nickel tantalum selenide NiTa₂Se₇ (space group C2/m) by r2SCAN → crystal density 7.10 g cm⁻³, decomposition energy (negative if stable) 6 meV/atom, E_coh 4.52 eV/atom, electronic DOS g(E_F) 0.13 per eV per atom
Zr-Cu-Zn compound ZrCuZn (space group Imma), compare: structure by PBEsol → volume calculated with the PBEsol functional 15.36 Å^3/atom, formation energy calculated with the PBEsol functional -0.217 eV/atom, largest magnetic moment on any atom in GGA-PBEsol 0.46 μ_B
strontium tantalum oxide SrTa₄O₁₁ (space group Cmmm) by r2SCAN → formation energy per atom -3.18 eV/atom
rubidium chromium phosphide Rb₂CrP₂ (space group C2/m) by r2SCAN+rVV10 → largest atom-resolved magnetic moment 1.86 μ_B, net magnetization 0.00 T, lowest energy among non-FM spin configurations, referenced to FM -31 meV per magnetic atom
KSb(AsO₄)₂ (space group C2/m) by r2SCAN → cell volume per atom 15.2 Å^3/atom
iron palladium fluoride FePdF₆ (space group P1̄) by r2SCAN+U → largest atom-resolved magnetic moment 4.06 μ_B, net magnetization 0.11 T, lowest energy among non-FM spin configurations, referenced to FM -86 meV per magnetic atom
calcium magnesium copper arsenide CaMgCu₂As₂ (space group P3̄m1) by PBE → cell volume per atom 18.5 Å^3/atom
spinel Y₂CdSe₄ (space group Fd3̄m) by HSE06 → theoretical direct gap E_g^dir 1.49 eV
lithium copper beryllium germanide LiCuBeGe (space group F4̄3m) by r2SCAN → crystal density 5.32 g cm⁻³, decomposition energy (negative if stable) 235 meV/atom, E_coh 3.29 eV/atom, electronic DOS g(E_F) 0.11 per eV per atom
AlCrO4H2 (space group P-3m1) by r2SCAN+rVV10 → cell volume per atom 8.0 Å^3/atom
Mn-Fe-Ga compound Mn₆Fe₃Ga (space group I4₁md) by r2SCAN → crystal density 7.05 g cm⁻³, E_coh 3.62 eV/atom, electronic DOS g(E_F) 0.593 per eV per atom
tetragonal CsAuI3 (space group I4/mmm) by HSE06 → theoretical direct gap E_g^dir 1.42 eV, crystal density 5.29 g cm⁻³, decomposition energy (negative if stable) -28 meV/atom; vs experiment: band gap = 1.31 eV
chromium iodide CrI₂ (space group Pbcn) by r2SCAN+rVV10 → formation energy per atom -0.54 eV/atom; vs experiment: CrI2 (phase not stated): formation enthalpy = -156.9 kJ/mol (298 K)
Ca(O₂)₂ (space group C2/m) by r2SCAN (remark: the magnetic order is undecided) → largest atom-resolved magnetic moment 0.34 μ_B, net magnetization 0.36 T, Fermi-level spin polarization magnitude 100 %, lowest energy among non-FM spin configurations, referenced to FM 3 meV per magnetic atom
MgVO3 (space group C2/m) by r2SCAN+U (remark: the magnetic order is undecided) → largest atom-resolved magnetic moment 0.72 μ_B, net magnetization 0.18 T, lowest energy among non-FM spin configurations, referenced to FM 0.0 meV per magnetic atom
Rb-Na-Ga-Bi compound Rb₂NaGaBi₂ (space group Ibam) by r2SCAN+rVV10 → cell volume per atom 36.0 Å^3/atom
thallium magnesium iodide Tl₆MgI₁₀ (space group P3̄1c) by HSE06 → theoretical direct gap E_g^dir 1.74 eV
GeI2 (space group P41212) by HSE06 → theoretical VBM–CBM gap 1.74 eV; vs experiment: GeI2 (P-3m1): band gap = 2.59 eV (optical measurement)
lithium aluminum sulfide LiAlS₂ (space group R3̄m) by HSE06 → theoretical VBM–CBM gap 3.51 eV
GeSO₄ (space group Pnma) by r2SCANh → theoretical direct gap E_g^dir 6.07 eV, crystal density 3.36 g cm⁻³, decomposition energy (negative if stable) 109 meV/atom
CoMnPN₃ (space group Cc) by r2SCAN+rVV10 → magnetic moment per atom 0.00 μB/atom
MgAl2O(BO3)2 (space group R-3c) by DD-RSH-CAM → theoretical VBM–CBM gap 9.65 eV
zinc iron oxide Zn₂FeO₃ (space group P2₁) by r2SCAN+U → magnetic moment per atom 0.00 μB/atom
CsCl-type LuCd (space group Pm-3m) by r2SCAN → bulk elastic modulus 69 GPa
calcium arsenide Ca₂As (space group I4/mmm) by r2SCAN+rVV10 → magnetic moment per atom 0.00 μB/atom
tantalum tungsten rhenium selenide Ta₈W₃Re₅Se₂ (space group P4mm) by r2SCAN+rVV10 → formation energy per atom -0.41 eV/atom
HfVMo (space group Imma) by PBE → crystal density 10.49 g cm⁻³, E_coh 6.18 eV/atom, electronic DOS g(E_F) 1.18 per eV per atom
Y-Co-Ga compound Y₂Co₃Ga (space group R3̄m), spin polarization neglected by r2SCAN → formation energy per atom -0.13 eV/atom
PbLuAuSe3 (space group Cmc21) by rev-vdW-DF2 → formation energy per atom -0.91 eV/atom
cesium iron oxide CsFeO₂ (space group I4̄2d) by PBE+U → crystal density 4.81 g cm⁻³
barium strontium silver phosphide BaSr₂Ag₃P₃ (space group P6₃/mmc) by r2SCAN → cell volume per atom 24.2 Å^3/atom
barium cobalt fluoride BaCoF₄ (space group I4̄2m) by r2SCAN → formation energy per atom -3.10 eV/atom